formula, space group, system, lab value, method, remark, maximum zone-center phonon frequency (no LO-TO splitting) [cm-1]
Br3 I1, No. 2, at 1 GPa, -, DFT (LDA), without LO-TO splitting, 218
B1 In3 Sb4, No. 121, -, -, DFT-r2SCAN, without LO-TO splitting, 501
Ga1 Sb1 Si1, No. 164, -, -, SevenNet-l3i5 (machine-learned potential), without LO-TO splitting, 400
SrCuF4, I4/mcm, -, -, SevenNet-l3i5 (machine-learned potential), without LO-TO splitting, 469
As2 Ge1, No. 205, -, -, PET-OMAD-S (machine-learned potential), without LO-TO splitting, 242
Al1 Pt1 Ti1, No. 194, +2.4% uniaxial strain along [11-20], -, DFT-r2SCAN, without LO-TO splitting, 342
tetragonal SiS2, -, -, "SiS2 (bulk chain structure of edge-sharing tetrahedra, Ibam): highest zone-centre phonon = 630 cm⁻¹ (Raman)", rev-vdW-DF2, without LO-TO splitting, 531
Ba1 Bi2 Mn2, No. 139, at 0.5 GPa, -, DFT-PBEsol, without LO-TO splitting, 193